With r²SCAN, we obtain for a sheet of ZnCl2 (remark: without LO-TO splitting) a top optical phonon of 279 cm-1.
Calculations on CoPt$_2$Fe (P4/mmm) with EAM (force field) yield a volume of 12.8 Å³/atom.
With r²SCAN, we obtain for TbMnSb$_2$ (P4/nmm) (+2.4% biaxial strain in the (001) plane) a net moment of 1.53 μB/atom.
With LDA, we obtain for NiAs-type TiSe (at 3 GPa) a density of states within about 0.2 eV of the Fermi level of 0.521 states/eV per atom and a mean Fermi velocity of 2.550 10⁵ m/s.
With r²SCAN, we obtain for Fe4MnGa5 (P4/mmm) (remark: doubtful: it includes the strain energy of another functional's geometry) an energy of formation of 0.08 eV/atom.
Calculations on La2HfRh4Pb3 (P-4m2) with PET-MAD-S 1.6 (machine-learned potential) yield a lowest optical phonon at the zone centre (negative if imaginary) of 18.51 cm⁻¹.
With PBEsol, we obtain for Co6Ge5Al (Cmmm) (remark: without LO-TO splitting) a top optical phonon of 316 cm-1.
With HSE06, we obtain for CsBiS$_2$ (R3m) (on the lattice of RbBiS2) a mean electron mass of 0.24 m_e.
Calculations on Mg$_2$PSb$_3$ (Cmc2$_1$) with GAM (remark: doubtful) yield a mean electron mass of 0.53 m_e.
Calculations on CsRbNiCl$_5$ (Imm2) with HSE06 yield a largest spin moment on one atom of 0.949 μB.
With r²SCAN, we obtain for RbCuF$_6$ (R$\bar{3}$) a volume of 14.4 Å³/atom.
Calculations on NiAgB$_2$F$_8$ (P$\bar{3}$m1) with r²SCAN yield a net moment of 0.11 μB/atom.
With LDA, we obtain for AlGa$_3$N$_4$ (Amm2) (on the lattice of AlIn3N4) a mean electron mass of 0.10 m_e.
Calculations on Li2CrBr5 (Cm) with PBEsol (remark: doubtful) yield a hole mass (harmonic mean over directions) of 3.795 m_e.
Calculations on Cs$_4$CdSc$_2$Cl$_{12}$ (R$\bar{3}$m) with rSCAN (remark: doubtful: it includes the strain energy of another functional's geometry) yield an energy of formation of -2.26 eV/atom.
With GW (G0W0@r²SCAN), we obtain for PbGe$_3$Te$_4$ (Pm) (remark: doubtful: the cells may differ in a second way, such as a distortion that only some of them made, so their differences needn't come from the stated change) a calculated smallest direct gap of 1.005 eV and a median energy of the optical transitions of 2.391 eV.
With MACE-MPA-0 (machine-learned potential), we obtain for Zr$_4$Ti$_2$WBi (Amm2) a shear modulus (Hill average) of 26.49 GPa, a Young's modulus (Hill average) of 73.37 GPa, a Poisson's ratio (Hill average) of 0.385, a longitudinal speed of sound in a polycrystal of 4.084 km/s, a transverse speed of sound in a polycrystal of 1.767 km/s and an elastic Debye temperature of 215.8 K.
With PET-OMAD-S (machine-learned potential), we obtain for ZrRhAl (P$\bar{6}$2m) a volume of 16.8 Å³/atom.
Calculations on W5Mo4 (I4/mmm) (+4.5% uniaxial strain along [110]) with PBEsol yield a volume of 15.9 Å³/atom.
With PBEsol, we obtain for Cd2SnSe3 (P-3m1) an energy of formation of -0.47 eV/atom.
Calculations on BaSr$_2$S$_3$ (C2/c) with r²SCAN (remark: doubtful) yield a mean electron mass of 0.44 m_e.
Calculations on Cs$_2$KInCl$_4$ (Cm) with PBEsol yield a hole mass (harmonic mean over directions) of 0.610 m_e, a shear modulus (Hill average) of 4.83 GPa, a Young's modulus (Hill average) of 12.77 GPa, a Poisson's ratio (Hill average) of 0.323 and a longitudinal speed of sound in a polycrystal of 2.403 km/s.
Calculations on SbRhF6 (R-3) with LDA yield a hole mass (harmonic mean over directions) of 4.151 m_e.
With r²SCAN, we obtain for Sc$_4$CSb$_2$ (I4/mmm) a volume of 20.9 Å³/atom.
With MACE-MPA-0 (machine-learned potential), we obtain for PbGe$_9$ (I$\bar{4}$m2) (+0.5% biaxial strain in the (100) plane) a volume of 25.1 Å³/atom.
Calculations on FeGeOS (P4/nmm) with r²SCAN yield a net moment of 0.98 μB/atom.
Calculations on C$_{12}$H$_{10}$Cl$_2$CdN$_2$O$_4$ (P$\bar{1}$) with HSE06+D3 yield a calculated band gap of 3.85 eV.
With PBEsol, we obtain for Zr$_2$Ru$_3$IrSi$_2$Ge (Amm2) an energy of formation of -0.75 eV/atom.
Calculations on Pt$_7$Cu (Fm$\bar{3}$m) (at 2.5 GPa) with HSE06 yield a calculated band gap of 0.00 eV.
With PET-OMat-S (machine-learned potential), we obtain for Nb$_5$CrMn$_4$ (P4/mmm) (-1.5% biaxial strain in the (001) plane) an energy relative to the unstrained cell of 8.707 meV/atom and a mean in-plane stress, positive in tension of -6.507 GPa.
With r²SCAN, we obtain for NaZn2AlSe4 (I-42m) an elastic constant C13 of 45.44 GPa, an elastic constant C33 of 61.23 GPa, an elastic constant C44 of 25.93 GPa, a Poisson's ratio (Hill average) of 0.345, a longitudinal speed of sound in a polycrystal of 4.266 km/s and a transverse speed of sound in a polycrystal of 2.076 km/s.
Calculations on ThSi2-type YSi2 (I41/amd) (+3.6% biaxial strain in the (001) plane) with HSE06 yield a volume of 19.3 Å³/atom. Measurements on unstrained YSi2 (P6/mmm) find a volume of 17.53 Å³/atom (diffraction).